Calculated properties

RbUO3 in Pm-3m, cubic, temperature: 300 by Boltzmann equation in the hybrid HSE06 (remark: without scattering by spins) => average κL at 300 K (HSE06, BTE) 5.88 W/(m·K), HSE06-BTE phonon thermal conductivity at 300 K, minimised over all directions 5.88 W/(m·K), max-to-min anisotropy ratio of the phonon thermal conductivity at 300 K from HSE06 BTE calculations 1.00
CuIn2AsS2 in I-4m2, tetragonal, temperature: 300 by Boltzmann equation in the hybrid HSE06 => average κL at 300 K (HSE06, BTE) 6.51 W/(m·K), HSE06-BTE phonon thermal conductivity at 300 K, minimised over all directions 5.64 W/(m·K), max-to-min anisotropy ratio of the phonon thermal conductivity at 300 K from HSE06 BTE calculations 1.23, phonon ⟨Γ/ω⟩ at 300 K (HSE06, BTE) 2.88 %
Na3Cu2FeO6 in C2/m, monoclinic, temperature: 300, grain: 50 by Boltzmann equation in the hybrid HSE06 (remark: without scattering by spins) => average κL at 300 K (HSE06, BTE) 4.40 W/(m·K), HSE06-BTE phonon thermal conductivity at 300 K, minimised over all directions 3.11 W/(m·K), max-to-min anisotropy ratio of the phonon thermal conductivity at 300 K from HSE06 BTE calculations 2.05, directionally averaged HSE06 κL at 300 K with 50 nm grains 3.3 W/(m·K)
orthorhombic LaScO3 in Pnma, temperature: 300 by Boltzmann equation in the hybrid HSE06 => average κL at 300 K (HSE06, BTE) 5.16 W/(m·K), HSE06 lattice thermal conductivity along the least conductive direction at 300 K 4.60 W/(m·K), max-to-min anisotropy ratio of the phonon thermal conductivity at 300 K from HSE06 BTE calculations 1.21, phonon ⟨Γ/ω⟩ at 300 K (HSE06, BTE) 2.70 %, off-diagonal fraction κOD/κL at 300 K from phonon Boltzmann transport at the HSE06 level 8.47 %
MgB4 in Pnma, temperature: 300 by Boltzmann equation in the hybrid HSE06 => average κL at 300 K (HSE06, BTE) 14.97 W/(m·K), HSE06-BTE phonon thermal conductivity at 300 K, minimised over all directions 13.16 W/(m·K), max-to-min anisotropy ratio of the phonon thermal conductivity at 300 K from HSE06 BTE calculations 1.35, phonon ⟨Γ/ω⟩ at 300 K (HSE06, BTE) 1.07 %, off-diagonal fraction κOD/κL at 300 K from phonon Boltzmann transport at the HSE06 level 3.62 %
Al4Sb3As in I-42m, temperature: 300 by Boltzmann equation in the hybrid HSE06 => average κL at 300 K (HSE06, BTE) 40.68 W/(m·K), HSE06-BTE phonon thermal conductivity at 300 K, minimised over all directions 37.64 W/(m·K), max-to-min anisotropy ratio of the phonon thermal conductivity at 300 K from HSE06 BTE calculations 1.12, phonon ⟨Γ/ω⟩ at 300 K (HSE06, BTE) 0.20 %, off-diagonal fraction κOD/κL at 300 K from phonon Boltzmann transport at the HSE06 level 0.00 %
Ta3O7F in Cmm2, temperature: 300 by Boltzmann equation in the hybrid HSE06 => average κL at 300 K (HSE06, BTE) 10.49 W/(m·K), HSE06-BTE phonon thermal conductivity at 300 K, minimised over all directions 7.40 W/(m·K), max-to-min anisotropy ratio of the phonon thermal conductivity at 300 K from HSE06 BTE calculations 2.25, phonon ⟨Γ/ω⟩ at 300 K (HSE06, BTE) 2.71 %, off-diagonal fraction κOD/κL at 300 K from phonon Boltzmann transport at the HSE06 level 6.17 %
2H-AgCoO2 in P63/mmc, hexagonal, temperature: 300 by Boltzmann equation in the hybrid HSE06 => average κL at 300 K (HSE06, BTE) 81.93 W/(m·K), HSE06-BTE phonon thermal conductivity at 300 K, minimised over all directions 46.36 W/(m·K), max-to-min anisotropy ratio of the phonon thermal conductivity at 300 K from HSE06 BTE calculations 2.15, phonon ⟨Γ/ω⟩ at 300 K (HSE06, BTE) 0.39 %, off-diagonal fraction κOD/κL at 300 K from phonon Boltzmann transport at the HSE06 level 0.08 %
SrMg2Bi2 in P-3m1, trigonal, temperature: 300 by Boltzmann equation in the hybrid HSE06 => average κL at 300 K (HSE06, BTE) 4.65 W/(m·K), HSE06-BTE phonon thermal conductivity at 300 K, minimised over all directions 4.51 W/(m·K), max-to-min anisotropy ratio of the phonon thermal conductivity at 300 K from HSE06 BTE calculations 1.05, phonon ⟨Γ/ω⟩ at 300 K (HSE06, BTE) 1.04 %, off-diagonal fraction κOD/κL at 300 K from phonon Boltzmann transport at the HSE06 level 1.00 %
ordered MgTe0.75Se0.25 in Pmm2, orthorhombic, temperature: 300 by Boltzmann equation in the hybrid HSE06 => average κL at 300 K (HSE06, BTE) 10.85 W/(m·K), HSE06-BTE phonon thermal conductivity at 300 K, minimised over all directions 10.19 W/(m·K), max-to-min anisotropy ratio of the phonon thermal conductivity at 300 K from HSE06 BTE calculations 1.17, phonon ⟨Γ/ω⟩ at 300 K (HSE06, BTE) 0.79 %, off-diagonal fraction κOD/κL at 300 K from phonon Boltzmann transport at the HSE06 level 0.63 %
Li3AlH6 in R-3, rhombohedral, temperature: 300 by Boltzmann equation in the hybrid HSE06 => average κL at 300 K (HSE06, BTE) 6.13 W/(m·K), HSE06-BTE phonon thermal conductivity at 300 K, minimised over all directions 6.09 W/(m·K), max-to-min anisotropy ratio of the phonon thermal conductivity at 300 K from HSE06 BTE calculations 1.02, phonon ⟨Γ/ω⟩ at 300 K (HSE06, BTE) 6.22 %, off-diagonal fraction κOD/κL at 300 K from phonon Boltzmann transport at the HSE06 level 11.37 %
LiNi3AlO5 in C2/m, monoclinic, temperature: 300 by Boltzmann equation in the hybrid HSE06 (remark: without scattering by spins) => average κL at 300 K (HSE06, BTE) 10.64 W/(m·K), HSE06-BTE phonon thermal conductivity at 300 K, minimised over all directions 8.96 W/(m·K), max-to-min anisotropy ratio of the phonon thermal conductivity at 300 K from HSE06 BTE calculations 1.37
fergusonite LaNbO4, temperature: 300 by Boltzmann equation in the hybrid HSE06 => average κL at 300 K (HSE06, BTE) 3.31 W/(m·K), HSE06-BTE phonon thermal conductivity at 300 K, minimised over all directions 3.03 W/(m·K), max-to-min anisotropy ratio of the phonon thermal conductivity at 300 K from HSE06 BTE calculations 1.14, phonon ⟨Γ/ω⟩ at 300 K (HSE06, BTE) 2.84 %, off-diagonal fraction κOD/κL at 300 K from phonon Boltzmann transport at the HSE06 level 12.86 %
SrCu3O4 in Pm-3n, temperature: 300 by Boltzmann equation in the hybrid HSE06 (remark: without scattering by spins) => average κL at 300 K (HSE06, BTE) 11.90 W/(m·K), HSE06-BTE phonon thermal conductivity at 300 K, minimised over all directions 11.90 W/(m·K), max-to-min anisotropy ratio of the phonon thermal conductivity at 300 K from HSE06 BTE calculations 1.00
AlTaO4 in C2/m, temperature: 300 by Boltzmann equation in the hybrid HSE06 => average κL at 300 K (HSE06, BTE) 17.63 W/(m·K), HSE06-BTE phonon thermal conductivity at 300 K, minimised over all directions 14.49 W/(m·K), max-to-min anisotropy ratio of the phonon thermal conductivity at 300 K from HSE06 BTE calculations 1.59, phonon ⟨Γ/ω⟩ at 300 K (HSE06, BTE) 1.38 %, off-diagonal fraction κOD/κL at 300 K from phonon Boltzmann transport at the HSE06 level 1.76 % [expt.: thermal conductivity = 3.9 W/(m K) (polycrystal, 94.5% dense, 298 K, laser flash with DSC heat capacity)]
chalcopyrite AgGaSe2, temperature: 300 by Boltzmann equation in the hybrid HSE06 => average κL at 300 K (HSE06, BTE) 1.21 W/(m·K), HSE06-BTE phonon thermal conductivity at 300 K, minimised over all directions 1.15 W/(m·K), max-to-min anisotropy ratio of the phonon thermal conductivity at 300 K from HSE06 BTE calculations 1.09, phonon ⟨Γ/ω⟩ at 300 K (HSE06, BTE) 3.97 %, off-diagonal fraction κOD/κL at 300 K from phonon Boltzmann transport at the HSE06 level 9.21 % [expt.: thermal conductivity = 1 W/(m K) (chalcopyrite)]